Computed values

r²SCAN+rVV10 predicts that NaSc3Te4 (I4/mmm) has a mean atomic volume of 26.0 Å3/atom.

In experiments on LiGaSe2 (Pna21), the band gap is 3.34 eV (single crystal, 298 K). G0W0 with spin-orbit coupling gives orthorhombic lithium gallium selenide a calculated electronic band gap of 3.67 eV.

r²SCAN+rVV10, against HSE06's band edges gives a substitutional Si impurity at the Te site in Mg$_4$TeSe$_2$S (P$\bar{4}$m2) an E$_C$ − E$_D$ of 1.89 eV, an acceptor ionization energy ΔE$_A$ from the valence band edge of 1.97 eV, a trap depth of the deepest defect level, relative to the nearest band edge of 0.98 eV, a peak emission energy E$_{em}$ of the defect of 0.56 eV and a classical carrier capture barrier ΔE$_b$ of 0.06 eV.

r²SCAN predicts that the (1-12) surface of BaCaGdBiO6 (P-1) has a γ$_{surf}$ of 0.99 J/m^2.

HSE06+D3 gives CdCN2 (R-3m) a calculated smallest direct gap of 3.77 eV, a calculated band gap including spin-orbit coupling of 3.67 eV, a D$_{calc}$ of 4.87 g/cm³ and a ΔE vs. competing phases of 94 meV atom⁻¹.

In experiments on Mg2Si (Fm-3m), the shear modulus is 47.6 GPa (single crystal, isotropic average of measured single-crystal elastic constants) and the Young's modulus is 110 GPa (resonant ultrasound). PBEsol predicts that Mg2Si (Fm-3m) has a shear modulus μ of 47 GPa and a Young's modulus of 110 GPa.

As measured, NaVO3 (C2/c) has a band gap of 3.1 eV (powder, 295 K, diffuse reflectance). r²SCAN+U predicts that α-sodium metavanadate has a calculated smallest direct gap of 3.68 eV.

r²SCAN+rVV10 gives Pd$_6$Al intermetallic (R$\bar{3}$m) a magnetization M of 0.00 μB per atom.

r²SCAN gives YFe3 (R-3m) a bulk modulus B$_0$ of 109 GPa.

r²SCAN predicts that Ti$_7$W(CO$_3$)$_{16}$ ($\bar{1}$11) (P$\bar{1}$) has a work function φ of 5.84 eV.

r²SCAN+rVV10 predicts that the tantalum gallium nitride Ta$_3$Ga$_2$N (P4$_1$32) has a formation energy from the elements of -0.66 eV per atom.

HSE06+D3 gives the potassium bismuth oxide K$_3$BiO$_3$ (I$\bar{4}$3m) a calculated smallest direct gap of 4.10 eV, a calculated band gap including spin-orbit coupling of 3.92 eV, a D$_{calc}$ of 4.31 g/cm³ and a ΔE vs. competing phases of -78 meV atom⁻¹.

Measurements on Ba2MnTeO6 (Fm-3m) find a volume of 13.82 Å³/atom (2 K, diffraction). HSE06 predicts that Ba$_2$MnTeO$_6$ (Fm$\bar{3}$m) has a mean atomic volume of 13.9 Å3/atom.

r²SCAN gives the (100) surface of ZrNi3Si2 (C2/m) (remark: on the first side of (100), O next to Zr, H to Ni and Zr) a DFT-r2SCAN reaction barrier for H$_2$O dissociation from the adsorbed molecular precursor of 0.38 eV and a DFT-r2SCAN transition-state energy for bond cleavage in H$_2$O of -0.779 eV.

the study of a defect (r²SCAN, against HSE06's band edges, with one trapped carrier's self-interaction removed) gives a substitutional Na impurity at the Mg site in Mg$_2$Si$_2$As$_3$P (C2) a defect formation energy (DFE) with E$_F$ at the center of the band gap, under defect-favoring growth conditions of 0.95 eV.

r²SCAN predicts that the zirconium niobium carbide ZrNb$_2$C$_2$ (R$\bar{3}$m) has a formation energy from the elements of -0.75 eV per atom.

r²SCAN predicts that the (001) surface of Sr2Nb5O9 (P4/mmm) (remark: on the Sr side of (001), next to Nb and Sr) has an adsorption energy ΔE$_{ads}$ of N$_2$ dissociated into neighboring fragments, calculated with r2SCAN of -2.76 eV.

BEEF-vdW, on RPBE's structures gives the (112) facet of iron cobalt germanide Fe$_3$Co$_4$Ge (P4/mmm) an O adsorption energy (BEEF-vdW) of -0.64 eV.

r²SCAN+rVV10 predicts that the lanthanum zinc telluride La$_5$ZnTe$_4$ (I4/m) has a surface energy γ of the lowest-energy face in its most stable termination of 0.64 J/m^2 and a work function of the most stable termination of the lowest-energy surface of 3.04 eV.

HSE06 gives PdIn$_{16}$Ge$_{16}$Te$_{47}$ (Cm) a calculated electronic band gap of 1.07 eV.

HSE06 gives silver aluminate (Pna2$_1$) a formation energy from the elements of -1.98 eV per atom.

r²SCAN gives niobium iron antimonide half-Heusler a formation energy from the elements of -0.26 eV per atom.

HSE06 gives CuGa$_3$As$_2$Te$_2$ (C2) a calculated electronic band gap of 1.00 eV.

r²SCAN+rVV10 gives the hafnium zirconium nitride Hf$_2$Zr$_3$N$_4$ (P$\bar{3}$m1) a magnetization M of 0.00 μB per atom.

r²SCANh predicts that the calcium magnesium titanium oxide Ca$_7$MgTi$_{16}$O$_{40}$ (Fmm2) has a D$_{calc}$ of 3.51 g/cm³ and a ΔE vs. competing phases of 43 meV atom⁻¹.

RPBE gives indium triphosphide (0001) (R$\bar{3}$m) a work function φ of 5.09 eV.

r²SCAN gives a neutral O vacancy in Zn3V2O8 (Cmce) (O-rich) a defect formation enthalpy ΔH$_f$ of 4.97 eV.

r²SCAN gives Cl at an interstitial site in hafnium zirconium nitride HfZr$_5$N$_5$ (C2/m) (remark: with one N atom pushed out of its site, with the framework broken) an E$_b$ of one added Cl atom of -0.28 eV.

r²SCANh predicts that the strontium vanadium nitride Sr$_2$VN$_3$ (C2/c) has a magnetization M of 0.00 μB per atom.

r²SCAN, against HSE06's band edges predicts that Co at an interstitial site in calcium gallium oxide Ca$_5$Ga$_6$O$_{14}$ (Cmc2$_1$) has a trap depth of the deepest defect level, relative to the nearest band edge of 2.06 eV.

r²SCAN gives IrCu$_3$ intermetallic (Pnma) a shear modulus μ of 70 GPa and a Young's modulus of 188 GPa.

r²SCAN predicts that rocksalt yttrium monoxide has a formation energy from the elements of -2.99 eV per atom.